Computed values

| Formula | Space group | System | Functional | Remark | Result | observed |
|---|---|---|---|---|---|---|
| CaMg5P4 | P-3m1 | - | GGA-PBEsol | - | electron effective mass m* 0.41 mₑ | - |
| beta-cobalt sulfate | - | nitrogen substitutional on oxygen (N_O) (3-fold site), 1/32 substitution | r²SCAN+rVV10 | not the ground state | total spin magnetic moment of the cell 25 Bohr magnetons; highest spin magnetic moment among all atomic sites 2.795 Bohr magnetons | - |
| ZrRh | Cmcm | - | PET-OMAD-S (machine-learned potential) | - | atomic volume 17.6 Å³/atom | ZrRh (Pm-3m): volume 17.89 Å³/atom (diffraction) |
| Rb2NiCl5(100) slab | I4mm | film thickness 17.6 Å | vdW-DF2 | doubtful: it includes the strain energy of another functional's geometry | E_surf 0.22 J m⁻² | - |
| InPd4Sb3 | - | (010)-oriented slab, film thickness ~11 Å, plane indexed on the ordered lattice | GGA-PBEsol | doubtful: the cells may differ in a second way, such as a distortion that only some of them made, so their differences needn't come from the stated change | out-of-plane distance between the outermost atoms 10.67 Å | - |
| CaNiIn4(110) slab | Cmcm | film thickness 8.5 Å | r²SCAN+rVV10 | - | work function 3.76 eV | - |
| Mg3Cd5Te8 | Pm | bismuth substitutional on tellurium (Bi_Te) (site 4 of 8), 1/16 substitution | r²SCAN | - | a-axis lattice constant 7.960 Å; lattice parameter b 4.616 Å; cell length c 15.41 Å; average bond length at the dopant site (4 nearest neighbors) 2.870 Å; ΔV/V (per-atom volumes) 0.491 % | - |
| K2Mo3As3 | P-6m2 | vanadium substitutional on molybdenum (site 2 of 2), 1/12 substitution | BEEF-vdW | - | electronic density of states near the Fermi level (within about 0.4 eV) 0.514 states/eV per atom | - |
| TaMoN | P4/nmm | La substituting for Ta, 1 in 8 | optB88-vdW | doubtful: it includes the strain energy of another functional's geometry | energy of substitution 1.93 eV | - |
| RbNbOBr4 | C2 | Sr substituting for Rb, 1 in 4 | rVV10 | - | total spin magnetic moment of the cell 0.999 Bohr magnetons; highest spin magnetic moment among all atomic sites 0.220 Bohr magnetons | - |
| Ti12ZnGa3 | P4/mmm | indium substitutional on gallium (In_Ga) (site 2 of 2), 1/6 substitution | r²SCAN | - | energy of substitution 0.83 eV | - |
| Fe2Co7Al3 | Immm | - | PBEsol+DMFT | - | largest paramagnetic-state d-shell local moment at long times 2.520 Bohr magnetons; largest instantaneous d-shell moment m_inst 2.747 Bohr magnetons | - |